DFT results

Calculations on intermetallic Sr$_{2}$PdAl$_{3}$ (space group P-6m2) with PBEsol yield a density of electronic states g(E) within roughly 0.4 eV on either side of the Fermi level of 0.624 states/eV per atom, a Voigt–Reuss–Hill shear modulus of 22.54 GPa, a VRH Young's modulus of 58.07 GPa, an elastic modulus C$_{11}$ of 99.33 GPa, an elastic modulus C$_{12}$ of 44.34 GPa and an elastic modulus C$_{13}$ of 34.68 GPa.

With r²SCAN+D4, we obtain for BeZn4S4Te (space group R3m) a formation enthalpy of -0.89 eV atom⁻¹.

With r²SCAN, we obtain for CsRbHOI (space group Cm) a frequency of the lowest Γ-point optical mode (negative values denote imaginary frequencies) of 22.35 cm⁻¹, an orientationally averaged electronic relative permittivity ε$_{r}$,∞ of 2.577 and an isotropically averaged refractive index n(λ → ∞) of 1.605.

Calculations on intermetallic SrTiPt$_{2}$Ga (space group I-4m2) (-1.5% biaxial strain in the (001) plane) with PET-OMAD-S (machine-learned potential) yield a strain-induced change in total energy of 3.195 meV atom⁻¹ and an average in-plane normal stress (+ tensile, − compressive) of -1.754 GPa.

Calculations on NdTeF (space group Cmme) with PET-OMat-S+D3(BJ) (machine-learned potential) yield a mean atomic volume of 21.9 Å^3/atom.

Calculations on the strontium beryllium nitride Sr$_{2}$BeN$_{2}$ (space group I4/mmm) with PET-MAD-S 1.6 (machine-learned potential) yield a mean atomic volume of 17.3 Å^3/atom.

With r²SCAN, we obtain for the titanium hafnium tungsten carbide Ti$_{2}$Hf$_{3}$WC$_{3}$ (space group P3m1) a formation enthalpy of -0.62 eV atom⁻¹.

With PET-OMAD-S (machine-learned potential), we obtain for In$_{3}$As$_{2}$Sb (space group Cmc2$_{1}$) a Voigt–Reuss–Hill shear modulus of 21.19 GPa, a VRH Young's modulus of 55.45 GPa, a Poisson's ratio (Voigt–Reuss–Hill average) of 0.308, an empirical Vickers hardness estimate of 3.200 GPa, a v$_{L}$ (polycrystal) of 3.685 km/s and a polycrystalline transverse sound velocity of 1.940 km/s.

Calculations on 2H-Au with PBEsol yield a mean atomic volume of 17.0 Å^3/atom. Experimentally, it has a volume of 17.77 Å³/atom (diffraction).

With LDA, we obtain for α-Si3N4 (space group P31c) (+1.5% biaxial strain in the (11-20) plane) a calculated electronic band gap of 4.59 eV. In the lab, unstrained Si3N4 (P31c) shows an optical gap of 5.6 eV (powder, diffuse reflectance edge).

Calculations on the lanthanum yttrium tantalum oxide LaYTa$_{2}$O$_{8}$ (space group P2) (-1.2% biaxial strain in the (001) plane) with DD-RSH-CAM yield a calculated electronic band gap of 6.83 eV.

Calculations on Al$_{2}$CTe (space group I-42d) with HSE06 yield an electron effective mass m* of 0.28 m₀.